DFT results

CrTiBN (Cmcm) was studied in DFT-r2SCAN, where its magnetization M equals 0.00 μB/atom.
Within PBEsol, harmonic, LaK2S4Cl (I-42d) is found to have a minimum PBEsol ω_opt at Γ (< 0 if imaginary) of 41 cm⁻¹, a PBEsol wavenumber of the highest mode at q = 0 with no LO-TO correction of 461 cm⁻¹, a minimum phonon wavenumber over wave vectors that double the unit cell (DFT-PBEsol, negative when imaginary) of 30 cm⁻¹, a PBEsol frequency of the most unstable phonon mode (negative, or 0 if no mode is unstable) of 0 cm⁻¹, a highest phonon frequency calculated with PBEsol of 461 cm⁻¹ and an average phonon wavenumber in GGA-PBEsol of 163 cm⁻¹.
Cs2Os2Mo6O27 (P-3) was studied in r2SCAN+U, where its volume equals 21.2 Å³ per atom.
Within r2SCANh, Hf3Ba2O8 (P-4m2) is found to have a calculated Eg^dir of 5.00 eV, a calculated density of 8.37 g/cm^3 and a formation energy with respect to competing phases of 30 meV/atom.
MnCaO3 (Pnma) was studied in DFT-r2SCAN, where its maximum altermagnetic splitting ΔE_max equals 0.14 eV, its average AM spin splitting equals 0.019 eV and its energy gain of the most stable altermagnetic configuration over the lowest non-altermagnetic one equals 1.3 meV per magnetic atom.
Mg2Zn3Si (P63/mmc) was studied in DFT-r2SCAN, where its formation energy from the elements equals -0.03 eV per atom.
Within DFT-r2SCAN, ordered Ba1.5Ca0.5Hg (P4/mmm) is found to have a calculated density of 5.62 g/cm^3, a formation energy with respect to competing phases of 37 meV/atom, a cohesive energy per atom of 1.92 eV per atom and a density of states at the Fermi energy of 0.99 per eV per atom.
LuLi3F6 (R-3) was studied in DFT-r2SCAN, where its volume equals 11.2 Å³ per atom.
Within r2SCAN+U+rVV10, Cr5Li13O18 (Cm) (remark: the magnetic order is undecided) is found to have a magnetization M of 0.19 μB/atom.
HfVCN (P4/nmm) was studied in DFT-r2SCAN, where its formation energy from the elements equals -1.19 eV per atom.
Rb2AgFeCl6 (Fm-3m) was studied in PBE0, where its max. atomic moment equals 4.10 μB, its μ_0M_s equals 0.00 T and its ferromagnetic stabilization energy relative to the lowest competing magnetic order equals -25 meV per magnetic atom.
AuCs (C2/c) was studied in DFT-HSE06, where its calculated energy gap equals 1.58 eV. Experiment gives AuCs (Pm-3m) an optical gap of 2.6 eV (optical absorption).
Within DFT-PBE, TlLiSe2 (I-42d) is found to have a formation energy from the elements of -0.62 eV per atom.
Within PBE+MBD-FI, ordered HfBr0.5Cl2.5 (Amm2) (scheme: MBD-FI, parts: chains) is found to have a V_atom (PBE+MBD-FI) of 27.84 Å³ per atom and a binding energy of chains in PBE+MBD-FI of 99 meV/Å.
FeAgK2Cl6 (P21/c) was studied in r2SCAN+U+rVV10, where its max. atomic moment equals 4.02 μB, its μ_0M_s equals 0.00 T and its ferromagnetic stabilization energy relative to the lowest competing magnetic order equals -29 meV per magnetic atom.
post-perovskite PtCaO3 was studied in r2SCAN+rVV10, where its calculated density equals 8.32 g/cm^3, its formation energy with respect to competing phases equals -44 meV/atom and its cohesive energy per atom equals 5.23 eV per atom.
Within PBEsol against the same mixture, WLaO3N (Cc) (compare: mixture) is found to have a ΔE vs. competing-phase mixture (PBEsol) of 72 meV/atom.
KCoO2 (Pna21) was studied in r2SCAN+U, where its max. atomic moment equals 2.71 μB, its μ_0M_s equals 0.00 T and its ferromagnetic stabilization energy relative to the lowest competing magnetic order equals -244.2 meV per magnetic atom.
ordered Zr0.2Ti0.8N (C2/m) was studied in DFT-PBE, where its formation energy from the elements equals -1.68 eV per atom.
Within HSEsol, NaLaSe2 (R-3m) is found to have a volume of 27.8 Å³ per atom.
Within DFT-PBE, La3Ni2B2N3 (I4/mmm) is found to have a formation energy from the elements of -1.01 eV per atom.
Cr2CsNSe2 (Pmm2) was studied in DFT-PBE, where its formation energy from the elements equals -0.64 eV per atom.
Within DFT-r2SCAN, LiSbB2O6 (P63/m) is found to have a magnetization M of 0.00 μB/atom.
SI5PO (P1) was studied in r2SCAN+D4, where its calculated density equals 3.94 g/cm^3 and its formation energy with respect to competing phases equals 160 meV/atom.
Within DFT-r2SCAN, CoNi2TeO6 (R3) is found to have a formation energy from the elements of -1.16 eV per atom.
Within r2SCAN+D4, LiAsTeS (Pmc21) is found to have a calculated density of 4.20 g/cm^3.
Within DFT-PBE, ordered Cs0.75K0.25Ag (Pm-3m) is found to have a volume of 54.7 Å³ per atom.
Within DFT-r2SCAN, Ni2CuTeO6 (C2/m) is found to have a calculated density of 5.88 g/cm^3 and a cohesive energy per atom of 4.26 eV per atom.
ZrPrSb (I4/mmm) was studied in r2SCAN+rVV10, where its volume equals 27.2 Å³ per atom.
Cs3Au2Sn2 (P-42m) was studied in DFT-PBE, where its formation energy from the elements equals -0.30 eV per atom.
SnSrSiO5 (C2/c) was studied in DFT-r2SCAN, where its calculated density equals 5.05 g/cm^3, its formation energy with respect to competing phases equals 7 meV/atom and its cohesive energy per atom equals 5.73 eV per atom.
Ni2VTiSi2 (P21/m) was studied in DFT-r2SCAN, where its volume equals 12.5 Å³ per atom.